* Co3Fe (space group I4/mmm): DFT (PBEsol) length of lattice vector a 3.489 Å, lattice constant c 13.98 Å, density 9.085 g cm⁻³, avg. NN distance rNN 2.459 Å, smallest interatomic separation 2.458 Å
* Pb2CdO2I2 (space group C2/m): rVV10 mean atomic volume 26.3 Å3/atom
* Sn3AuBa (space group I4mm): DFT (PBEsol) DOS within ~0.4 eV of EF 0.309 states/eV per atom
* ZnRhZrMg (space group F-43m): r2SCAN+rVV10 computed energy gap 0.00 eV
* Mo2SSe2Te, neutral Se vacancy (V_Se) (site 1 of 2) in a sheet, 36-atom cell, from the pure elements: r2SCAN meta-GGA ΔEf 2.94 eV
* Se (space group Pm-3m): WC mean atomic volume 22.8 Å3/atom; vs observed: Se (P21/c): volume 29.25 Å³/atom (150 K, diffraction)
* Ag2Al2S2TeSe (space group P1): DFT (PBEsol) (remark: doubtful) direction-averaged optical dielectric constant 7.248, isotropically averaged refractive index n(λ → ∞) 2.692
* SnCa4Te5 (space group I4/mmm), Sr substitutional on Ca (Sr_Ca) (site 1 of 2), 25% Sr: HSE06 hybrid DFT (remark: doubtful: differences from other cells or methods may come from unequal k-meshes, smearings or other settings) computed largest energy gap near the Fermi level 1.068 eV, computed energy gap between occupied and unoccupied states 1.068 eV
* InAl4N2P3 (space group R3m), (11-20) surface, 5.5 Å film: SevenNet-l3i5 (machine-learned potential) surface energy per unit area 0.72 J m-2
* CsRbCd2As2 (space group P4mm): MACE-MPA-0 (machine-learned potential) compression modulus 17 GPa
* ZnPt5 (space group P4/mmm): DFT (PBEsol) DOS within ~0.2 eV of EF 1.249 states/eV per atom, shear modulus (VRH average) 68.27 GPa, Hill-averaged Young's modulus 188.1 GPa, single-crystal elastic constant C11 403.4 GPa, single-crystal elastic constant C12 160.2 GPa, single-crystal elastic constant C13 218.3 GPa
* BiCuO2 (space group C2/m): vdW-DF2 electron effective mass m* 0.42 m_0
* GaZn3Hf2 (space group Fmmm), Mg substitutional on Zn (Mg_Zn) (site 2 of 2), 1 in 18: r2SCAN+SOC (remark: doubtful: it includes the strain energy of another functional's geometry) substitution energy E_sub 0.96 eV
* SnGe6 (space group Imm2), Al substitutional on Ge (Al_Ge) (site 2 of 7), 1 in 24: DFT-LDA (remark: doubtful: it includes the strain energy of another functional's geometry) substitution energy E_sub 0.16 eV
* Cd7STe6 (space group R3m), neutral Te-on-Cd antisite defect (Te_Cd) (site 5 of 7), 42-atom cell, from the pure elements: DFT (PBEsol) ΔEf 2.04 eV
* Zn2Cu7, (10-10) slab, about 12 Å thick, with Ag for the outermost Cu: HISS computed energy gap 0.00 eV
* monteponite (CdO), Br substitutional on O (Br_O), 1 in 16: DFT-LDA DOS within ~0.4 eV of EF 0.039 states/eV per atom
* Ti3Te2Se2 (space group Pm), Br substitutional on Se (Br_Se) (site 2 of 4), 25% Br: r2SCAN meta-GGA length of lattice vector a 10.24 Å, unit cell dimension b 3.685 Å, lattice constant c 10.24 Å, doped-site bond distance d_avg, averaged over the 4 nearest neighbours 2.732 Å, relative change in volume per atom 0.874 %
* HgCd5Se6 (space group P31m), Au substitutional on Cd (Au_Cd) (site 2 of 2), 1 in 15: HSE12 (remark: doubtful) net μ_spin per cell 1 μB
* TaMn4Cr (space group Amm2): PET-OMat-S (machine-learned potential) compression modulus 138 GPa
* TlHBr2 (space group I4/mcm): HSE06 hybrid DFT computed direct gap Eg,dir 3.438 eV, hole conductivity effective mass (directional harmonic mean) 0.606 m_0
* Ga6IrRuBa2 (space group Fm-3m), Hg substitutional on Ga (Hg_Ga), 1 in 24: DFT-LDA (remark: doubtful: it includes the strain energy of another functional's geometry) substitution energy E_sub 0.53 eV
* Ge5Si7 (space group Pm), neutral Si vacancy (site 3 of 7), 24-atom cell, Si-rich: DFT (PBEsol) ΔEf 2.45 eV
* Al5P3Sb2 (space group Imm2): DD-r2SCANH computed largest energy gap near the Fermi level 1.597 eV, computed energy gap between occupied and unoccupied states 1.597 eV
* NbKO3(11-20) surface (space group R-3), 10.9 Å film: DFT (PBEsol) computed direct gap Eg,dir 4.034 eV
* Hf5ZrGa2O2 (space group Amm2): r2SCAN meta-GGA mean atomic volume 16.3 Å3/atom
* SrMg2Rh2 (space group P4/mbm), (100) surface, 11.6 Å film: rMGGAC DOS within ~0.2 eV of EF 0.550 states/eV per atom
* GaCu2Ni3 (space group P-3m1): DFT (PBEsol) (remark: doubtful: the cell is unstable against strain in DFT) single-crystal elastic constant C11 327.5 GPa, single-crystal elastic constant C12 155.3 GPa, single-crystal elastic constant C13 100.5 GPa, single-crystal elastic constant C33 379.5 GPa, single-crystal elastic constant C44 34.80 GPa
* Y4Ge2N (space group I4/mmm), Sn substituting for Ge, 1 in 10: r2SCAN meta-GGA substitution energy E_sub 0.14 eV
* stannite SnHgCu2Te4, Bi substitutional on Sn (Bi_Sn), 1 in 4: GAM (remark: doubtful) net μ_spin per cell 0.233 μB, max. atomic spin moment ms 0.019 μB
* AgYCd2 (space group Imm2): SevenNet-0 (machine-learned potential) mean atomic volume 22.4 Å3/atom
* RhIrFeSc(110) surface (space group F-43m), 4.4 Å film: PBEsol+SOC magnetic moment 0.82 μB per atom